Computed values

We ran r2SCAN on Ga2AlB3 (P-3) and found that its atomic volume is 12.2 Å^3/atom. When ilmenite-type magnesium metastannate is calculated with r2SCAN, the atomic volume is 11.3 Å^3/atom. When MgNi3Mn2O8 (#44) is calculated with r2SCAN+U, the atomic volume is 10.2 Å^3/atom. We ran r2SCAN on Mg2Mn (#129) and found that its atomic volume is 19.6 Å^3/atom. We ran r2SCAN on Sc4Si (P-1) and found that its atomic volume is 22.4 Å^3/atom. We ran r2SCAN on Ti8C (#225) and found that its atomic volume is 16.1 Å^3/atom. We ran r2SCAN on Ta3N2 (P63/mmc) and found that its atomic volume is 12.4 Å^3/atom. We ran r2SCAN+rVV10 on HfTa2O7 (#33) and found that its atomic volume is 11.2 Å^3/atom. When Sn2GeO4 (#14) is calculated with r2SCAN+rVV10, the atomic volume is 15.3 Å^3/atom. In the lab, NaV2O4 (C2/c) shows a volume of 11.58 Å³/atom (293 K, diffraction). We ran r2SCAN on NaV2O4 (Pnma) and found that its atomic volume is 10.0 Å^3/atom. We ran r2SCAN on Al2B (#187) and found that its atomic volume is 16.0 Å^3/atom. Measurements on MnCoSi (Pnma) find a volume of 12.34 Å³/atom (diffraction). We ran r2SCAN on orthorhombic MnCoSi (Pnma) and found that its atomic volume is 12.0 Å^3/atom. We ran r2SCAN+rVV10 on ScCr2As2 (Pnma) and found that its atomic volume is 17.9 Å^3/atom. When V3CoNi2Si3 (Amm2) is calculated with PBEsol, the atomic volume is 11.8 Å^3/atom. We ran r2SCAN on CuBS2 (#160) and found that its atomic volume is 13.3 Å^3/atom. When Cu4Bi2O (#12) is calculated with r2SCAN+rVV10, the atomic volume is 16.2 Å^3/atom.